First-principles data

formula; symmetry; system; functional; remark; net magnetic moment μ [Bohr magnetons per atom]; experimental value
Mn₂GeI₆; P3̄1m; 2D sheet, 2 layers; hybrid DFT (HSE06); not the ground state; 1.11; -
V₄Fe₅Ga (110); P4/mmm; 4.0 Å film; DFT (r2SCAN); doubtful; 0.33; -
L12 PtNi₃ (311); Pm3̄m; 4.3 Å film; DFT (r2SCAN); doubtful; 0.77; -
CoPt5; -; (110) film, about 8 Å thick ({100} on the underlying cubic axes), with Ni for the outermost Co; hybrid DFT (HSE06); -; 0.50; -
MnAlTe₄; P2/m; 2D sheet, 2 layers; optB88-vdW; -; 0.47; -
CoNi3; C2/m; -; mBEEF; -; 0.98; CoNi3 (Fm-3m): saturation moment per atom = 0.9 μB (extrapolated to 0 K and infinite field, magnetic induction)
Cs₂OsCl₅Br (100); I4mm; 3.6 Å film; DFT (r2SCAN); -; 0.22; -
Fe₄Pt₄Ni (100); I4/mmm; 4.0 Å film; HISS; -; 1.96; -
Cr5Co; Cmmm; (100) surface, 4.0 Å film; DFT (r2SCAN); doubtful: the cells may be in different spin or electronic states, so their differences needn't come from the stated change; 0.38; -
PuSbTe; P4/nmm; -; DFT (r2SCAN); -; 1.63; -
EuPd5; Cmmm; -; DFT (PBEsol); -; 1.08; -
Na₃CrSiCO₇; P2₁/m; -; HISS; -; 0.23; -
Ca2MnO4; -; (010) film, about 14 Å thick (on the ordered crystal's own axes), with Mg for the outermost Ca; DFT-LDA; -; 0.43; -
CaIrFeGe2; I-4m2; (100) surface, 8.1 Å film; DFT (r2SCAN); -; 0.50; -
Fe2CoSi; I4/mmm; -; DFT (PBEsol); -; 1.06; Fe2CoSi (inverse Heusler Xa (Hg2CuTi type), F-43m): saturation moment per atom = 1.248 μB
Na₂SrCoO₄; I4̄; -; HISS; -; 0.38; -
K2NiF4-type K2CoF4; I4/mmm; (001) surface, 6.5 Å film; MS-B86bl; -; 0.43; -
MnFe₂Co₃ (010); Cmmm; 4.0 Å film; DFT (PBEsol); -; 2.29; -
VNiSi (010); Pnma; 3.5 Å film; hybrid DFT (HSE06); -; 0.51; -
Fe₂Pt₃Al (010); Cmmm; 5.8 Å film; DFT (r2SCAN); -; 1.16; -
IrNi6Cu2Ag3; Immm; -; optPBE-vdW; -; 0.15; -
HCoOCl (112̄0); P6₃mc; 4.9 Å film; hybrid DFT (HSE06); -; 0.75; -
Ti3IrCo2; P-3m1; (10-10) surface, 11.0 Å film; DFT (r2SCAN); doubtful; 0.24; -
Pt₂NiAg (110); P4/mmm; 7.7 Å film; DFT (r2SCAN); -; 0.38; -
La₂RuCo₃ (101̄0); P6₃/mmc; 13.3 Å film; DFT (r2SCAN); -; 0.78; -
CoNi; -; slab cut parallel to the (001) plane, about 8 Å thick ({10-11} on the underlying hexagonal axes); vdW-DF; -; 1.18; -
MnNi₅Zn₆ (001); Immm; 11.3 Å film; hybrid DFT (HSE06); -; 0.32; -
IrIn2BiO8; Cmmm; -; optB88-vdW; not the ground state; 0.10; -
tetragonal gadolinium niobate (001); -; 5.5 Å film; PBEsol+SOC; -; 1.16; -
TaV₂N (001); C2/m; 11.2 Å film; DFT (r2SCAN); doubtful; 0.27; -
K₂CuVSe₄ (100); Fddd; 6.9 Å film; DFT (PBEsol); doubtful: the run may have ended in a false, metastable or unconverged electronic or spin state; 0.10; -
Fe₄B₃ (001); C2/c; 3.7 Å film; DFT (r2SCAN); -; 1.26; -